DFT results

ordered Ba0.5Sr0.5Al4 (Cmmm, #65), -1.6% uniaxial strain along [100] by SevenNet-0 (machine-learned potential) (remark: without LO-TO splitting) => highest-frequency Γ mode without LO–TO splitting 297 1/cm
InBNP (P3m1) by PBE+D3(BJ) (remark: without LO-TO splitting) => highest-frequency Γ mode without LO–TO splitting 788 1/cm
MoSTe (R3m), +3% biaxial strain in the (0001) plane by PET-OMAD-S+D3(BJ) (machine-learned potential) (remark: without LO-TO splitting) => highest-frequency Γ mode without LO–TO splitting 399 1/cm
ordered Ba0.5Sr0.5TiO3 (Amm2, #38) by rigid-ion Morse (force field) (remark: doubtful; without LO-TO splitting) => highest-frequency Γ mode without LO–TO splitting 697 1/cm
gallium-I, -2.4% uniaxial strain along [010], other dimensions held by MACE-MPA-0 (machine-learned potential) (remark: without LO-TO splitting) => highest-frequency Γ mode without LO–TO splitting 209 1/cm [experiment: unstrained Ga (Cmce): highest zone-centre phonon 246 cm⁻¹ (Raman scattering)]
ordered Mg0.5Zn0.5O (Pmc21, #26) by rigid-ion Morse (force field) (remark: without LO-TO splitting) => highest-frequency Γ mode without LO–TO splitting 641 1/cm
InAlO3 (R32) by MACE-MPA-0 (machine-learned potential) (remark: without LO-TO splitting) => highest-frequency Γ mode without LO–TO splitting 654 1/cm
ordered Cd0.5Zn0.5Se0.5Te0.5 (R3m, #160), -2.4% biaxial strain in the (10-10) plane by Stillinger-Weber (force field) (remark: without LO-TO splitting) => highest-frequency Γ mode without LO–TO splitting 305 1/cm
Ag3Ni (Pnnm, #58) by PET-OMat-S (machine-learned potential) (remark: without LO-TO splitting) => highest-frequency Γ mode without LO–TO splitting 202 1/cm
VNb3C2 (P3m1, #156) by PET-OMat-S (machine-learned potential) (remark: without LO-TO splitting) => highest-frequency Γ mode without LO–TO splitting 623 1/cm
Ga3Al3P5As (P3m1) by PET-OMat-S+D3(BJ) (machine-learned potential) (remark: without LO-TO splitting) => highest-frequency Γ mode without LO–TO splitting 467 1/cm
In4CuAg (I422, #97), +2% uniaxial strain along [001] by DFT-PBEsol (remark: without LO-TO splitting) => highest-frequency Γ mode without LO–TO splitting 177 1/cm
ZrCoP2 (P4/nmm, #129), +2% uniaxial strain along [001] by DFT-PBE (remark: without LO-TO splitting) => highest-frequency Γ mode without LO–TO splitting 381 1/cm
L10 ZnNi, +2% biaxial strain in the (001) plane by DFT-PBEsol (remark: without LO-TO splitting) => highest-frequency Γ mode without LO–TO splitting 276 1/cm
silica (P6222, #180) by non-SCC DFTB (tight binding) (remark: without LO-TO splitting) => highest-frequency Γ mode without LO–TO splitting 1212 1/cm [experiment: SiO2 (P42/mnm): highest zone-centre phonon 966.2 cm⁻¹ (Raman)]
SiS2-type beryllium iodide by PBE+D3(BJ) (remark: without LO-TO splitting) => highest-frequency Γ mode without LO–TO splitting 499 1/cm
nickel selenide, two-dimensional crystal, +4% biaxial strain in its plane by DFT-PBEsol (remark: without LO-TO splitting) => highest-frequency Γ mode without LO–TO splitting 256 1/cm
CSi9 (R3m) by MACE-MPA-0 (machine-learned potential) (remark: without LO-TO splitting) => highest-frequency Γ mode without LO–TO splitting 627 1/cm
ordered Si0.5Ge0.5 (P-6m2, #187), -1.5% biaxial strain in the (10-10) plane, other dimensions held by DFT-PBE (remark: without LO-TO splitting) => highest-frequency Γ mode without LO–TO splitting 473 1/cm [experiment: Si0.5Ge0.5 (diamond-type random alloy, Fd-3m): highest zone-centre phonon 490 cm⁻¹ (film, 300 K, Raman scattering)]
WGe2SiO8 (C2, #5) by PET-OMat-S (machine-learned potential) (remark: without LO-TO splitting) => highest-frequency Γ mode without LO–TO splitting 1036 1/cm
Al2NTe (R-3m) by PET-OMat-S (machine-learned potential) (remark: without LO-TO splitting) => highest-frequency Γ mode without LO–TO splitting 333 1/cm
V4C3Si (P63/mmc, #194), on the lattice of Nb4C3Si by PET-MAD-S 1.6 (machine-learned potential) (remark: without LO-TO splitting) => highest-frequency Γ mode without LO–TO splitting 618 1/cm
ordered Ta0.25Nb0.75P (Imm2, #44) by MACE-MPA-0 (machine-learned potential) (remark: without LO-TO splitting) => highest-frequency Γ mode without LO–TO splitting 254 1/cm
NiAs-type CuSn, +0.5% uniaxial strain along [0001] by DFT (LDA) (remark: without LO-TO splitting) => highest-frequency Γ mode without LO–TO splitting 241 1/cm
Zn2MgO3 (I-4m2, #119), -1.2% biaxial strain in the (001) plane by DFT-PBEsol (remark: without LO-TO splitting) => highest-frequency Γ mode without LO–TO splitting 589 1/cm
Bi2CuAg5 (Pmm2, #25) by PET-MAD-S 1.6 (machine-learned potential) (remark: without LO-TO splitting) => highest-frequency Γ mode without LO–TO splitting 143 1/cm
Ge2CO2 (I-4m2, #119), +1% biaxial strain in the (001) plane, other dimensions held by SevenNet-l3i5+D3(BJ) (machine-learned potential) (remark: doubtful: it relaxed to a cell whose proportions differ from the given one's by over 8%; without LO-TO splitting) => highest-frequency Γ mode without LO–TO splitting 685 1/cm
B3 magnesium oxide by DFT-PBE (remark: without LO-TO splitting) => highest-frequency Γ mode without LO–TO splitting 478 1/cm [experiment: MgO (rocksalt, Fm-3m): highest zone-centre phonon 396 cm⁻¹ (single crystal, 300 K, infrared spectroscopic ellipsometry)]
Al3PAs2 (I-4m2, #119), -2.25% uniaxial strain along [100] by DFT-PBE (remark: without LO-TO splitting) => highest-frequency Γ mode without LO–TO splitting 425 1/cm
ordered CuS0.5Se0.5 (P-6m2, #187) by DFT-PBEsol (remark: without LO-TO splitting) => highest-frequency Γ mode without LO–TO splitting 222 1/cm
AuLi3 (Fm-3m, #225) by revPBE (remark: without LO-TO splitting) => highest-frequency Γ mode without LO–TO splitting 390 1/cm
InAg2Au (Fm-3m, #225) by MACE-MPA-0 (machine-learned potential) (remark: without LO-TO splitting) => highest-frequency Γ mode without LO–TO splitting 131 1/cm